| crystal | symmetry | system | method | remark | electron affinity [eV] | experiment |
|---|---|---|---|---|---|---|
| cubic AlP | - | (110) surface plane, 9.7-Å-thick slab | hybrid DFT (HSE06) | - | 4.49 | - |
| InAlO3 | R3m | (11-20) surface plane, 9.8-Å-thick slab | DFT (r2SCAN) | - | 4.20 | - |
| δ-GaSe | - | freestanding sheet, 1-layer | r2SCAN+D3(BJ) | - | 3.50 | GaSe (phase not stated): electron affinity = 3.35 eV |
| zinc-blende InSb | - | (110) surface plane, 4.7-Å-thick slab | DFT (PBE) | - | 3.76 | electron affinity = 4.59 eV (single crystal, (110) face, photoelectric threshold minus gap) |
| zinc-blende ZnSe | F-43m | (110) surface plane, 8.0-Å-thick slab | DFT (PBEsol) | - | 3.80 | electron affinity = 4.12 eV ((110) face, photoemission ionisation energy minus band gap) |
| Ga4AlN3P2 | R3m | (11-20) surface plane, 5.1-Å-thick slab | DFT (r2SCAN) | - | 4.16 | - |
| ZrAsBr | P3m1 | sheet, 2 layers | DFT (LDA) | doubtful | 3.99 | - |
| columbite TiO2 | - | (001) surface plane, 4.9-Å-thick slab | DFT (LDA) | - | 4.85 | TiO2 (rutile, P42/mnm): electron affinity = 4 eV (single crystal, vacuum-reduced n-type, derived using Au work function 4.9 eV, Au Schottky barrier height) |
| diamond-cubic Ge | - | (111) surface plane, film thickness: 10.0 Å, termination: H | DFT (PBE) | - | 4.19 | - |
| Na3Ag2Cl5 | C2/m | (100) surface plane, 11.5-Å-thick slab | DFT (PBE) | - | 4.43 | - |
| BP | - | freestanding sheet | MS2 | - | 3.98 | - |
| InAs | - | film with its surfaces parallel to the (110) planes, around 13 angstroms thick, outermost arsenic swapped out for antimony | DFT (PBE) | - | 4.26 | - |
| SiO2 | P21 | (100) surface plane, 4.3-Å-thick slab | PBE0@PBE | - | 1.90 | SiO2 (amorphous): electron affinity = 0.9 eV (298 K) |
| Cu2InAlO4 | C2/m | (010) surface plane, 6.1-Å-thick slab | DFT (PBE) | - | 4.24 | - |
| w-BN | P63mc | (10-10) surface plane, 8.8-Å-thick slab | DFT (r2SCAN) | - | 2.28 | BN (cubic, F-43m): electron affinity = -0.3 eV |
| Bi3SbSeTe5 | Cm | freestanding sheet, N = 2 layers | r2SCAN+rVV10 | doubtful | 4.63 | - |
| Li2Bi2Se3S | Imm2 | (100) surface plane, 8.4-Å-thick slab | DFT (LDA) | - | 4.37 | - |
| SnGe4SeTe4 | R3m | (11-20) surface plane, 6.3-Å-thick slab | DFT (PBEsol) | - | 4.36 | - |
| Y2ScAlO6 | R-3 | (11-20) surface plane, 10.9-Å-thick slab | DFT (LDA) | - | 2.71 | - |
| zinc-blende GaN | F-43m | (110) surface, 11.1 Å film | DFT (PBEsol) | - | 4.26 | GaN (wurtzite, P63mc): electron affinity = 4.1 eV (298 K) |
| MgCd2Zn3O6 | P31m | (10-10) surface, 15.3 Å film | r2SCAN+D4 | - | 4.45 | - |
| NaHFCl | R3m | (11-20) surface plane, 4.1-Å-thick slab | DFT (r2SCAN) | - | 1.61 | - |
| β-Si3N4 | P63/m | (0001) surface, 5.8 Å film | AM05 | - | 3.76 | Si3N4 (amorphous): electron affinity = 2 eV |
| ZrMo2O8 | P-3m1 | sheet, 1 layer | PBE+D3(BJ) | - | 5.54 | - |
| vacancy-ordered double perovskite Cs2PtBr6 | - | (110) surface plane, 11.7-Å-thick slab | DFT (r2SCAN) | - | 5.03 | - |
| GeSiO4 | P-421m | (100) surface plane, 6.5-Å-thick slab | DFT (PBE) | - | 5.32 | - |
| In2AlSb3 | I-4m2 | (100) surface plane, 9.2-Å-thick slab | PBEsol+D3(BJ) | - | 3.82 | - |
| Hf2S3Se | - | freestanding sheet | SCAN | - | 5.03 | - |
| KAlF4 | I-4m2 | (100) surface plane, 14.6-Å-thick slab | r2SCAN+rVV10 | - | 2.07 | - |
| MgSiO3 | R3c | (11-20) surface, 7.3 Å film | DFT (PBEsol) | - | 3.16 | - |
| W2CO | P3m1 | (11-20) surface, 7.3 Å film | DFT (PBE) | - | 4.55 | - |
| sphalerite-type CdTe | - | (110) surface plane, 9.2-Å-thick slab | DFT (PBE) | - | 3.57 | CdTe (zinc blende, F-43m): electron affinity = 4.28 eV (300 K) |